crystal & symmetry & system & method & remark & result & measured \\
\hline
PdAuSn₈ & C222 & +1.5% biaxial strain in the (001) plane & PET-OMat-S (machine-learned potential) & - & E(ε) − E(0) 2.690 meV per atom; mean in-plane stress σ_∥ (positive = tensile) 1.068 GPa & - \\
LiMg₂Pt & Fm3̄m & - & PBE & - & bulk modulus B 72 GPa & - \\
ReTe₂ & Pa3̄ & -1.6% biaxial strain in the (110) plane & PBE & - & calculated energy gap 0.00 eV & - \\
ZnCdSi₂O₆ & R3 & at 10 GPa & PBEsol & - & cell parameter a 4.783 Å; lattice parameter c 14.07 Å; mass per unit volume 5.896 g/cm³; mean nearest-neighbour (NN) spacing 1.823 Å; ⟨d⟩ from the Si site to its 6 NNs 1.788 Å & - \\
Ni2AlO4 & Fd-3m & - & r2SCAN & - & maximum site-projected spin moment 1.390 μ_B & - \\
VNi₃N & Pm3̄m & - & LAK & - & density of states N(E) averaged over approximately E_F ± 0.2 eV 0.878 states/eV per atom; spin polarization near the Fermi level 20.96 %; maximum site-projected spin moment 2.222 μ_B & - \\
WCrO₆ & Pm & - & PBE+D3(BJ) & - & calculated lowest direct bandgap 2.356 eV & - \\
ordered Mg₀.₇₅Zn₀.₂₅O & Pm3̄m & - & PBE+D3(BJ) & - & calculated lowest direct bandgap 3.299 eV & - \\
Ba₂SrTi₃O₉ & Pmm2 & +0.5% uniaxial strain along [100] & SevenNet-l3i5+D3(BJ) (machine-learned potential) & - & mean atomic volume 12.7 Å³ per atom & - \\
InGaNSb & P3m1 & - & MACE-MPA-0 (machine-learned potential) & - & mean atomic volume 22.4 Å³ per atom & - \\
KNi2Se2 & I4/mmm & +0.8% biaxial strain in the (001) plane & PBEsol & - & (001) out-of-plane strain -1.155 % & - \\
ordered CdS₀.₅Se₀.₅ & P3m1 & +0.75% biaxial strain in the (11-20) plane & PBE+D3(BJ) & - & effective mass of electrons 0.10 m0 & - \\
ordered W₀.₅Mo₀.₅O₃ & P4cc & +1% biaxial strain in the (001) plane, other dimensions held & PBEsol & doubtful: the result may have an error that comes from the set-up or the analysis & effective mass of electrons 0.24 m0 & - \\
Ag₃Cu₃Sn₂ & Pm & +2.4% biaxial strain in the (001) plane & PET-MAD-S 1.6 (machine-learned potential) & - & E(ε) − E(0) 3.268 meV per atom; mean in-plane stress σ_∥ (positive = tensile) 1.447 GPa & - \\
moschelite (HgI) & - & -0.75% uniaxial strain along [100] & LDA & - & mean atomic volume 32.1 Å³ per atom & unstrained HgI (I4/mmm): volume = 35.39 Å³/atom (diffraction) \\
K₄ZnHgCl₈ & Pm & - & r2SCAN & - & mean atomic volume 29.9 Å³ per atom & - \\